First-principles data

tetragonal ordered Sn0.1Si0.4Ge0.5 [I-4m2], +2% strain along the [001] axis, no transverse cell relaxation / DFT (PBEsol) / calculated min. direct gap 0.227 eV
tetragonal ordered Hf0.5Zr0.5SiO4 [I-4m2] / HSE06@PBE / calculated min. direct gap 7.398 eV
orthorhombic ordered Ba0.5Sr0.5ZrO3 [Pmm2], uniaxial strain ε = -1% along [100] / PW91 / calculated min. direct gap 3.608 eV
orthorhombic Ba2Sn [Pnma] / hybrid DFT (HSE06) / calculated min. direct gap 0.356 eV
R-phase bismuth ferrite / r²SCANh / calculated min. direct gap 3.039 eV / maximum local spin moment 4.068 μ_B [experimental value: ordered moment 3.75 μB (R3c, for Fe)]
CdRh2O4 [Fd-3m], on the lattice of ZnRh2O4 / hybrid DFT (HSE06) / calculated min. direct gap 2.962 eV
C [Fd-3m], +2% biaxial strain in the (110) plane / GFN1-xTB (tight binding) / calculated min. direct gap 5.455 eV [experimental value: unstrained C (diamond, Fd-3m): smallest direct gap 7.3 eV (Γ25'v to Γ15c)]
orthorhombic ordered In0.75Ga0.25Te0.5Se0.5 [F222], uniaxial strain ε = -2% along [001] / hybrid DFT (HSE06) / calculated min. direct gap 0.476 eV
orthorhombic ordered In0.75Al0.25P0.75Sb0.25 [Pmm2] / hybrid DFT (HSE06) / calculated min. direct gap 1.315 eV
Ag2PbGeTe4 [Ama2], -2.4% biaxial strain in the (001) plane, other dimensions held / AM05 / calculated min. direct gap 0.410 eV
hexagonal scandium nitride (ScN) [P6_3/mmc] / hybrid DFT (HSE06) / calculated min. direct gap 2.249 eV [experimental value: ScN (rock-salt, Fm-3m): smallest direct gap 2.1 eV]
trigonal lanthanum lutetium oxide (LaLuO3) [P3m1] / hybrid DFT (HSE06) / calculated min. direct gap 6.084 eV [experimental value: LaLuO3 (perovskite, Pnma): optical gap 5.6 eV]
Sc2InAlN4 [Pmmm], +1.5% biaxial strain in the (001) plane, other dimensions held / r²SCAN0 / calculated min. direct gap 3.019 eV
2H-tungsten diselenide, -1.2% isotropic strain within the (0001) plane / HSE06@PBE / calculated min. direct gap 2.358 eV [experimental value: unstrained WSe2 (2H, P63/mmc): smallest direct gap 1.78 eV (single crystal, 117 K, A exciton series limit, n = 2 to 5, thickness above 200 nm, exciton absorption series)]
trigonal ordered Si0.5Ge0.5 [P3m1] / RPBE / calculated min. direct gap 0.879 eV
orthorhombic silver nitrite (AgNO2) [Imm2], +2.4% strain along the [100] axis, no transverse cell relaxation / HSE06@PBE / calculated min. direct gap 3.411 eV
BaAg2Se2 [P-3m1] / rSCAN / calculated min. direct gap 0.961 eV
gamma-aluminum hydride / vdW-DF / calculated min. direct gap 3.605 eV [experimental value: AlH3 (R-3c): optical gap 3.72 eV (powder, UV-vis diffuse reflectance absorption edge)]
trigonal PbSiN2 [P3m1], +1% isotropic strain within the (0001) plane / HSE06@PBE / calculated min. direct gap 1.972 eV
WS2, sheet, +1% uniaxial strain along a shortest lattice vector / DFT (PBE) / calculated min. direct gap 1.804 eV
hexagonal ordered InSe0.5S0.5 [P-6m2] / hybrid DFT (HSE06) / calculated min. direct gap 1.124 eV
trigonal TiSnS3Se [P3m1] / hybrid DFT (HSE06) (remark: doubtful: the step to a band edge, which was taken from another method's bands, may not hold here) / calculated min. direct gap 0.786 eV
rhombohedral YGaN2 [R-3m], at the lattice parameters of ScGaN2 / GW (G₀W₀@PBE) / calculated min. direct gap 3.118 eV
HfO2 [I41/amd], on the lattice of TiO2 / DFT-LDA / calculated min. direct gap 4.571 eV [experimental value: unstrained HfO2 (phase not stated): smallest direct gap 5.9 eV]